crystal  theory  remark  result  observed
cotunnite-type SrH<sub>2</sub>  PBE0  -  formation energy -0.6 eV/atom  formation enthalpy -180.3 kJ/mol (298 K)
orthorhombic EuF<sub>3</sub>  revPBE  it relaxed far from the starting structure  spin moment of Eu 5.89 μB  -
B27-TiB  rVV10  -  volume 11 Å³/atom  volume 10.67 Å³/atom (diffraction)
pyrite FeS<sub>2</sub>  r2SCAN+D4  -  spin moment of Fe 0.00 μB  -